First-principles data

crystal	symmetry	functional	average volume per atom [Å3/atom]	measured
GaAl4InN6	#1	PET-MAD-S 1.6+D3(BJ) (machine-learned potential)	11.2	-
ZnMgS2	#160	r2SCAN	21.0	-
GaN	-	PBEsol	11.8	volume 11.52 Å³/atom (diffraction)
Al2PAs	#160	GFN1-xTB (tight binding)	21.4	-
InBAs2	P3m1	MACE-MPA-0 (machine-learned potential)	21.5	-
Li3PS4	#121	SevenNet-0+D3(BJ) (machine-learned potential)	18.5	-
PbBa	#11	PBEsol	40.0	-
PbSnSi4C3Ge3	#8	PET-OMat-S (machine-learned potential)	17.8	-
RbF	#225	LDA	20.4	volume 22.43 Å³/atom (diffraction)
SnSSe	#109	LDA	24.1	-
Sn2ScKO6	#25	SevenNet-0 (machine-learned potential)	14.1	-
Ga5InAs6	#8	PBE	24.9	-
HfZrNbN3	Imm2	r2SCAN	11.5	-
Ni6Pt	#12	MEAM (force field)	11.6	-
BiTeI	#156	r2SCAN+D3(BJ)	38.6	-
Ti3ZrN4	#12	PBE	10.2	-
half-Heusler BiPtY	-	r2SCAN	25.1	-
delta-GaSe	P63mc	rev-vdW-DF2	25.0	volume 24.41 Å³/atom (diffraction)
AlInCO	#156	MACE-MPA-0 (machine-learned potential)	14.2	-
B2Al2P3Sb	#38	PET-OMAD-S+D3(BJ) (machine-learned potential)	16.7	-
Si4Ge3Sn	#6	PBEsol	22.7	-
MoWSTe3	#44	optB88-vdW	25.2	-
GeSiO4	P21	PET-MAD-S 1.6 (machine-learned potential)	14.5	-
LiNbO3-type SnZnO3	-	PBE	11.7	-